{"formula": "orthorhombic CdGaAsS", "sg": "Pmn21", "xc": "r²SCAN+rVV10", "mass per unit volume [g cm⁻³]": 5.08, "ΔE vs. competing phases [meV atom⁻¹]": 11, "cohesive energy (E_coh) [eV per atom]": 3.23}
{"formula": "Pd4Au5", "sg": "I4/mmm", "xc": "r2SCAN", "net spin moment [μB per atom]": 0.00}
{"formula": "Zr3Ir", "sg": "I-42m", "xc": "r2SCAN", "B_0 [GPa]": 127}
{"formula": "β-NdIr2Si2", "xc": "r2SCAN", "rigidity modulus [GPa]": 73, "Young's modulus [GPa]": 194}
{"formula": "rhombohedral ScIn3S6", "sg": "R3", "xc": "HSE06", "calculated smallest direct gap [eV]": 2.49, "calculated band gap with SOC [eV]": 2.34, "mass per unit volume [g cm⁻³]": 4.41, "ΔE vs. competing phases [meV atom⁻¹]": 47}
{"formula": "tetragonal AgInGeSe4", "sg": "I-4", "case": "(100) face", "xc": "r²SCAN+rVV10", "γ_surf [J m⁻²]": 0.71}
{"formula": "orthorhombic Sr2SnO4", "sg": "Cmce", "xc": "HSE06", "calculated bandgap energy [eV]": 4.67, "experiment": "optical gap = 4.6 eV (roughly, at an unstated temperature, by optical absorption)"}
{"formula": "EuCu3O4", "sg": "Pm-3n", "xc": "r²SCAN+U", "mass per unit volume [g cm⁻³]": 7.43, "ΔE vs. competing phases [meV atom⁻¹]": 32, "electronic density of states at the Fermi level N(E_F) [per eV per atom]": 0.50}
{"formula": "orthorhombic LaIrAl4", "sg": "Pmma", "xc": "r2SCAN", "average volume per atom [Å3/atom]": 19.2}
{"formula": "SrFeSbO5", "sg": "Pbam", "xc": "r²SCAN+U", "net spin moment [μB per atom]": 0.00}
{"formula": "sillenite Bi12TiO20", "xc": "r2SCAN", "rigidity modulus [GPa]": 32, "Young's modulus [GPa]": 81}
{"formula": "half-Heusler MgCuBi", "sg": "F-43m", "case": "(100) surface", "xc": "PBEsol", "γ_surf [J m⁻²]": 0.80}